Calculated properties

Crystal	Space group	Case	experimental value	Theory	Result
Cs2O	-	(11-20) thin film, about 8 Å thick	-	DFT (PBE)	a-axis length 7.385 Å; length of lattice vector b 7.892 Å; average nearest-neighbour interatomic distance 2.677 Å; vertical distance between the top and bottom atoms 6.893 Å
Au2Ba3	No. 148	-	-	DFT (PBEsol)	a-axis length 9.948 Å; unit-cell edge length c 18.85 Å
Fe2CoNi	P4/mmm	-	-	DFT (LDA)	a-axis length 2.414 Å; unit-cell edge length c 6.888 Å; ρ_calc 9.489 g/cm³; average nearest-neighbour interatomic distance 2.404 Å; minimum nearest-neighbour distance 2.400 Å
Al2Pt	No. 140	-	Al2Pt (Fm-3m): density = 7.963 g/cm³ (X-ray)	DFT (PBE)	a-axis length 6.084 Å; unit-cell edge length c 5.330 Å; ρ_calc 8.385 g/cm³; average nearest-neighbour interatomic distance 2.647 Å; minimum nearest-neighbour distance 2.647 Å
NiPd2RuGe2	No. 115	-	-	DFT (PBEsol)	a-axis length 3.634 Å; unit-cell edge length c 6.413 Å
diamond-cubic Ge	No. 227	-	a = 5.658 Å (cubic)	DFT (PBEsol)	a-axis length 5.688 Å
HfZr2CN2	P3m1	P substituting for N (next to 3 Hf and 3 Zr), 12.5% P	-	DFT (PBE)	a-axis length 3.309 Å; unit-cell edge length c 8.108 Å; doped-site bond distance d_avg, averaged over the 6 nearest neighbours 2.463 Å; atomic volume change ΔΩ/Ω0 4.202 %
Ga2AgCuSe4	No. 82	Cu-site Pb, 1 in 4	-	DFT (r2SCAN)	a-axis length 5.913 Å; unit-cell edge length c 11.26 Å; doped-site bond distance d_avg, averaged over the 4 nearest neighbours 2.893 Å; atomic volume change ΔΩ/Ω0 5.448 %
LaRbO2	No. 166	-	a = 3.739, c = 19.64 Å (diffraction)	DFT (PBE)	a-axis length 3.759 Å; unit-cell edge length c 19.80 Å; ρ_calc 5.270 g/cm³; average nearest-neighbour interatomic distance 2.614 Å; minimum nearest-neighbour distance 2.477 Å
SnSi3	P-4m2	Bi substituting for Sn, 1 in 8	-	DFT (PBEsol)	a-axis length 4.021 Å; unit-cell edge length c 5.773 Å; doped-site bond distance d_avg, averaged over the 4 nearest neighbours 2.668 Å; atomic volume change ΔΩ/Ω0 0.395 %
NbScB2	No. 31	B-site N (site 1 of 2), 1 in 16	-	DFT (PBE)	a-axis length 3.180 Å; length of lattice vector b 6.432 Å; unit-cell edge length c 4.750 Å; doped-site bond distance d_avg, averaged over the 2 nearest neighbours 1.934 Å; atomic volume change ΔΩ/Ω0 -0.718 %
HgCu2SiSe4	No. 82	-	-	DFT (PBE)	a-axis length 5.723 Å; unit-cell edge length c 11.46 Å
ordered Zn0.5Cd0.5Se	No. 156	Se-site As (next to 4 Zn), 6.25% As	-	DFT (PBE)	a-axis length 4.193 Å; unit-cell edge length c 13.99 Å; doped-site bond distance d_avg, averaged over the 4 nearest neighbours 2.464 Å; atomic volume change ΔΩ/Ω0 -0.171 %
NiCoGeSi	No. 25	Ni-site Cu, 25% Cu	-	DFT (PBEsol)	a-axis length 3.176 Å; length of lattice vector b 3.175 Å; unit-cell edge length c 4.748 Å; doped-site bond distance d_avg, averaged over the 6 nearest neighbours 2.436 Å; atomic volume change ΔΩ/Ω0 1.272 %
CdScInO4	No. 160	-	-	DFT (PBEsol)	a-axis length 6.896 Å; unit-cell edge length c 27.78 Å
GeSc2Te4	No. 119	-	-	DFT (PBE)	a-axis length 5.902 Å; unit-cell edge length c 11.72 Å; ρ_calc 5.474 g/cm³; average nearest-neighbour interatomic distance 2.910 Å; minimum nearest-neighbour distance 2.881 Å
Hf2CSn MAX phase	No. 194	C-site N, 25% N	-	DFT (r2SCAN)	a-axis length 3.311 Å; unit-cell edge length c 14.39 Å; doped-site bond distance d_avg, averaged over the 6 nearest neighbours 2.267 Å; atomic volume change ΔΩ/Ω0 -1.091 %
ordered CdS0.6Se0.2Te0.2	No. 160	-	-	DFT (PBEsol)	a-axis length 4.249 Å; unit-cell edge length c 52.28 Å; ρ_calc 5.270 g/cm³; average nearest-neighbour interatomic distance 2.572 Å; minimum nearest-neighbour distance 2.525 Å
MnP-type PdGe	-	-	a = 5.782, b = 3.481, c = 6.259 Å (on the paper's own axes)	DFT (PBEsol)	a-axis length 5.775 Å; length of lattice vector b 3.521 Å; unit-cell edge length c 6.231 Å; ρ_calc 9.387 g/cm³; average nearest-neighbour interatomic distance 2.489 Å; minimum nearest-neighbour distance 2.489 Å
SnPbSeTe	No. 160	Te-site Sb, 1 in 7	-	DFT (PBEsol)	a-axis length 4.370 Å; doped-site bond distance d_avg, averaged over the 6 nearest neighbours 3.070 Å
PbSrCl4	-	(11-20) thin film, about 8 Å thick ({110} on the underlying cubic axes)	-	DFT (PBE)	a-axis length 8.620 Å; length of lattice vector b 8.646 Å; average nearest-neighbour interatomic distance 2.961 Å; vertical distance between the top and bottom atoms 5.004 Å
ordered MgS0.75Te0.25	No. 156	-	-	DFT (PBEsol)	a-axis length 4.132 Å; unit-cell edge length c 13.48 Å
FeB	Cmcm	-	a = 2.951, b = 7.564, c = 2.953 Å (powder, X-ray diffraction, on the paper's own axes)	DFT (PBEsol)	a-axis length 2.839 Å; length of lattice vector b 7.397 Å; unit-cell edge length c 2.952 Å
pyrochlore Pb2Ta2O7	Fd-3m	-	-	DFT (PBE)	a-axis length 10.81 Å